DFT results

Task: estimate the HISS result for a (101)-oriented surface of YGa6 in P4/nbm (9.2 Å film).
Answer: computed E_gap 0.00 eV

Q: What does vdW-DF-cx give for a (110)-oriented surface of TiMn2Al in Fm-3m (10.4 Å film) (remark: doubtful)?
A: The computed E_gap is 0.00 eV.

Task: estimate the HISS result for a (110)-oriented surface of Nb5Ru in P4/mmm (6.8 Å film).
Answer: computed E_gap 0.00 eV

Task: estimate the SOGGA result for V2CrPd in Ama2 (remark: doubtful).
Answer: computed E_gap 0.00 eV

Q: What does r2SCAN+SOC give for BaZnSe2 in P42/m?
A: The computed E_gap is 2.33 eV.

Task: estimate the HSE06 result for a (010)-oriented surface of Pd3Au2Al in Cmmm (6.2 Å film).
Answer: computed E_gap 0.00 eV

Task: estimate the PBEsol result for a (100)-oriented surface of MnGa3 in P42/mnm (9.2 Å film) (remark: doubtful).
Answer: computed E_gap 0.00 eV

Task: estimate the r²SCAN result for Ta3MoAs3P in Cm.
Answer: computed E_gap 0.00 eV

Task: estimate the HSEsol result for Sr2NbO4 in I4/mmm.
Answer: computed E_gap 0.00 eV

Task: estimate the PBEsol+DMFT result for a (0001)-cut slab of CrCo3 (about 8 Å thick, with Ni for the outermost Co).
Answer: computed E_gap 0.00 eV

Q: What does r²SCAN give for the (010) surface of WSi2C3 in Imm2 (14.3 Å film)?
A: The computed E_gap is 0.00 eV.

Q: What does BEEF-vdW give for a (11-20)-oriented surface of CaNbO3 in R3c (8.3 Å film)?
A: The computed E_gap is 0.00 eV.

Task: estimate the HSE06 result for a (001)-oriented surface of Hf4NbN4 in I4/m (9.1 Å film).
Answer: computed E_gap 0.00 eV

Task: estimate the HSE06 result for a (100)-oriented surface of Zr4NbN4 in I4/m (10.6 Å film).
Answer: computed E_gap 0.00 eV

Q: What does LDA give for a (110)-oriented surface of ordered Ba0.8Sr0.2Zn in P4/mmm (11.2 Å film)?
A: The computed E_gap is 0.00 eV.

Q: What does HSE06 give for RhBiS in P213?
A: The computed E_gap is 0.97 eV.

Experimentally, bulk CaTaNO2 (orthorhombic perovskite, Pnma) has a band gap of 2.4 eV (powder, diffuse reflectance).
Task: estimate the HSEsol result for a (100)-oriented surface of CaTaNO2 in I4/mcm (5.4 Å film).
Answer: computed E_gap 3.64 eV

As measured, WSSe (P3m1) has an optical gap of 1.9 eV (film, 1 layer, 0 K, photoluminescence).
Q: What does sX-LDA give for a free-standing 2D crystal of WSSe in Pnnm (1 layer)?
A: The computed E_gap is 1.92 eV.

Experimentally, bulk Pd3Te (phase not stated) has a band gap of 0 eV (a metal, no gap).
Q: What does HSE06 give for a (110)-oriented surface of Pd3Te in I-4 (14.4 Å film)?
A: The computed E_gap is 0.00 eV.

Task: estimate the r²SCAN result for MgBeSi2P4 in I-4.
Answer: computed E_gap 1.58 eV

Q: What does HSE06 give for SmMnSi in P4/nmm?
A: The computed E_gap is 0.00 eV.

Q: What does WC give for a (111)-oriented surface of Li2PtH6 in Fm-3m (3.8 Å film)?
A: The computed E_gap is 3.93 eV.

Task: estimate the PBEsol result for CdSn5Te5S in Cm.
Answer: computed E_gap 0.00 eV

Q: What does HSE06 give for NaZnCdInS4 in Cm?
A: The computed E_gap is 2.41 eV.

Q: What does r2SCAN+D3(BJ) give for HfVSe3Te in Pm?
A: The computed E_gap is 0.00 eV.

Task: estimate the HSE06 result for a (10-10)-oriented surface of Mg3Y3Pt2Al in P-62m (19.3 Å film).
Answer: computed E_gap 0.00 eV

Task: estimate the TASK result for Ga2Al3PSb2As2 in C2.
Answer: computed E_gap 1.69 eV

Q: What does PBEsol+DMFT give for Sc2Ni3Ge in P63/mmc?
A: The computed E_gap is 0.00 eV.

Q: What does PBEsol give for ordered In0.5Ga0.5BAs2 in Cm (remark: doubtful: the gap is so narrow that the bands may be crossed or inverted)?
A: The computed E_gap is 0.10 eV.

Task: estimate the HSE06 result for a (100)-oriented surface of Cd4AsSe2I in I-42m (9.3 Å film).
Answer: computed E_gap 1.89 eV

Q: What does HSE06 give for the (11-20) surface of YPdAs in P63mc (4.3 Å film)?
A: The computed E_gap is 1.49 eV.

Q: What does v2-sregTM give for BaMg5Pt2 in Immm?
A: The computed E_gap is 0.00 eV.